Simulation summary

zinc-blende beryllium telluride was studied in BLYP, where its K0 equals 51 GPa. Experimentally, it has a bulk modulus of 66.8 GPa (zinc blende (B3), powder, 300 K).
Within HSE06, corrected for spin-orbit coupling, delta-tantalum mononitride (#225) is found to have a formation energy of -0.9 eV/atom. Experimentally, TaN (phase not stated) has a formation enthalpy of -1.26 eV/atom (298 K).
PtZr (#63) was studied in rev-vdW-DF2, where its lattice constant a equals 3.429 Å, its cell parameter along the b axis equals 10.364 Å and its c lattice constant equals 4.289 Å.
Within optB88-vdW, cubic perovskite STO is found to have a lattice constant a of 3.922 Å. Experimentally, it has a = 3.92 Å (perovskite, cubic or pseudocubic cell).
wolframite-type MgMoO4 (P2/c) was studied in PBE+D3 (remark: of the electrons alone, at long wavelengths), where its refractive index n equals 2.19 and its optical anisotropy Δn equals 0.281. Experiment gives MgMoO4 (C2/m) a refractive index of 1.83 (powder, at 589 nm, middle principal value, grain immersion in white light).
A15 trivanadium silicide was studied in LAK, where its average volume per atom equals 13 Å³ per atom. Experiment gives it a volume of 13.15 Å³/atom (diffraction).
Within AM05, boron carbide (B4C) (#8) is found to have a K0 of 244 GPa. Experimentally, B4C (R-3m) has a bulk modulus of 253.7 GPa (298 K).
NbIr (P4/mmm) was studied in PBE, where its isotropic shear modulus equals 107 GPa, its isotropic Young's modulus equals 282 GPa, its isotropic Poisson's ratio equals 0.320, its C11 equals 434 GPa, its C12 equals 138 GPa and its C13 equals 191 GPa. Measurements on it find a Young's modulus of 268 GPa (L1_0).
Within PBE0, columbite-type calcium metaniobate is found to have a formation energy of -3.0 eV/atom. Measurements on CaNb2O6 (Pbcn) find a formation enthalpy of -2675.2 kJ/mol (298 K).
rock-salt rubidium bromide was studied in AM05, where its lattice constant a equals 6.976 Å. In experiments on RbBr (Fm-3m), a = 6.87 Å (NaCl structure).
Within HSE06, silver indium telluride (AgInTe2) (#122) is found to have an average volume per atom of 34 Å³ per atom. In experiments on it, the volume is 33.02 Å³/atom (diffraction).
MnP-type platinum monogermanide (#62) was studied in revPBE+D3, where its average volume per atom equals 16 Å³ per atom. Experiment gives it a volume of 16.08 Å³/atom (diffraction).